DFT results

compound, space group, system, method, atomic volume [Å^3/atom], experiment
Hg3STe2, Imm2, -, DFT-PBEsol, 31, -
Pb2Sn2SeS2Te, Pmmm, -, DFT (LDA), 26, -
PtScMg, "Cmcm, No. 63", "biaxial ε∥ = -1.5%, (001) plane", DFT-PBEsol, 18, -
GaInZn2Ag4, "Cmmm, No. 65", -, rMS-RPBEl, 17, -
Zn4BeSeTe4, "Imm2, No. 44", "biaxial ε∥ = -1.5%, (001) plane", PET-OMAD-S+D3(BJ) (machine-learned potential), 24, -
SrMgO2, P4/nmm, -, vdW-DF3-opt2, 14, -
Nb2TaHfGe2, "I4mm, No. 107", -, DFT-HSE06, 18, -
CBrN, "Pmmn, No. 59", at 8 gigapascals, r2SCAN+D3(BJ), 16, -
AlHg3La, "I4mm, No. 107", -, DFT (LDA), 23, -
AgPt2, "P-3m1, No. 164", -, DFT (LDA), 15, -
MgPb3Se4, "P4/mmm, No. 123", -, r2SCAN+SOC, 28, -
NiFeMn2, "Pmm2, No. 25", at 2 gigapascals, MACE-MPA-0 (machine-learned potential), 11, -
Al6RuIrTi, "P4mm, No. 99", -, PET-OMat-S (machine-learned potential), 18, -
In6P3AsSb2, "P3m1, No. 156", "ε_[1-100] = -1.5%, uniaxial", DFT-r2SCAN, 29, -
Sn7Se5Te2, "R-3m, No. 166", -, rev-vdW-DF2, 30, -
Pb2Y, "Cmcm, No. 63", "biaxial ε∥ = -0.75%, (100) plane", DFT-r2SCAN, 28, unstrained Pb2Y (Cmcm): volume 27.77 Å³/atom (diffraction)